Calculated properties

| Crystal | Symmetry | Theory | Volume [A^3/atom] | experimental value |
|---|---|---|---|---|
| IrBa3O6 | #14 | r²SCAN | 16.1 | - |
| V4Sn3O16 | #12 | r²SCAN | 13.5 | - |
| kotulskite (PdTe) | #194 | r²SCAN | 21.7 | volume 21.17 Å³/atom (diffraction) |
| HfZrNi2 | Pmc21 | r²SCAN | 16.3 | - |